SrMgO2 (space group Pnma) by DD-RSH-CAM with spin-orbit coupling -> computed band gap 6.94 eV
molybdenum disilicide (MoSi<sub>2</sub>) (space group P6<sub>3</sub>/mmc) by r2SCAN+D4 -> computed band gap 0.00 eV
Bi<sub>2</sub>GeS<sub>4</sub> (space group R-3m) by G0W0 with spin-orbit coupling -> computed band gap 0.61 eV
ZnAl<sub>2</sub>GeSb<sub>4</sub> (space group I-4) by HSE -> computed band gap 0.62 eV
intermetallic HfIrSn (space group F-43m) by r²SCAN -> computed band gap 0.00 eV
Mg3VS4 (space group P63/mmc) by HSE -> computed band gap 2.80 eV
K<sub>2</sub>SeS<sub>4</sub> (space group Pnma) by HSE -> computed band gap 2.46 eV
strontium gallate (SrGa<sub>2</sub>O<sub>4</sub>) (space group P2<sub>1</sub>) by HSE -> computed band gap 4.81 eV [experiment: SrGa2O4 (phase not stated): optical gap 4.7 eV (optical absorption)]
CrVO4-type InPO4 (space group Cmcm) by HSE -> computed band gap 4.46 eV [experiment: band gap 3.8 eV]
Cu<sub>2</sub>ZnGeTe<sub>4</sub> (space group Pc) by HSE -> computed band gap 0.82 eV
manganese carbodiimide (MnCN<sub>2</sub>) (space group P6<sub>3</sub>/mmc) by r²SCAN -> computed band gap 1.89 eV [experiment: MnCN2 (R-3m): band gap 3.4 eV (powder, 295 K, N K-edge X-ray emission and absorption)]
NaBiMo<sub>2</sub>O<sub>6</sub> (sodium bismuth molybdenum oxide) (space group Fm-3m) by r²SCAN -> computed band gap 0.00 eV
Na<sub>2</sub>PdH<sub>4</sub> (sodium palladium hydride) (space group I4/mmm) by GW (G0W0@r2SCAN) -> computed band gap 4.34 eV
Li<sub>3</sub>TlF<sub>6</sub> (lithium thallium fluoride) (space group Pna2<sub>1</sub>) by r2SCAN+rVV10 -> computed band gap 3.93 eV
CaBi3O6 (space group R-3) by r²SCAN -> computed band gap 0.00 eV
Li<sub>6</sub>Pr<sub>3</sub>Bi<sub>3</sub>Te<sub>4</sub>O<sub>24</sub> (space group I4<sub>1</sub>32) by HSE (remark: 4f levels left out) -> computed band gap 4.75 eV
CaAl<sub>2</sub>Ge<sub>2</sub> (calcium aluminum germanide) (space group Pnma) by HSE -> computed band gap 0.00 eV
intermetallic CaYZn<sub>4</sub> (space group Immm) by r²SCAN -> computed band gap 0.00 eV
KCr(TeO3)2 (space group R3) by r2SCAN+U -> computed band gap 2.99 eV
HfNb<sub>14</sub>O<sub>33</sub> (hafnium niobium oxide) (space group P-4m2) by r²SCAN -> computed band gap 0.00 eV
La2RuCN2 (space group Immm) by r2SCAN+rVV10 -> computed band gap 0.00 eV
Lu<sub>2</sub>Sc<sub>2</sub>Hf<sub>3</sub>O<sub>12</sub> (lutetium scandium hafnium oxide) (space group P-1) by HSE -> computed band gap 6.16 eV
Gd2MnIrB4 (space group P21/m) by HSE -> computed band gap 0.00 eV
Zn<sub>5</sub>Se<sub>3</sub>Cl<sub>4</sub> (space group C2/m) by HSE -> computed band gap 3.28 eV